Computed values

Task: estimate the DFT-HSE06 result for Ru2CoNi2Al3 (R3m) (+2% uniaxial strain along [1-100]).
Answer: calculated band gap 0.00 eV

Task: estimate the DFT-HSE06 result for CuAg (P4/mmm, No. 123).
Answer: density of states within about 0.2 eV of the Fermi level 0.223 states/eV per atom and mean Fermi velocity 15.01 10⁵ m/s

Task: estimate the LAK result for Ir5Sc4Y (P4/mmm, No. 123) (remark: doubtful: it includes the strain energy of another functional's geometry).
Answer: formation energy -1.12 eV/atom

When Ag5SbS4 (Cmc21) is measured, the volume is 21.06 Å³/atom (diffraction).
Q: What does SOGGA give for Ag5SbS4 (C2/m)?
A: The volume is 18.9 Å³/atom.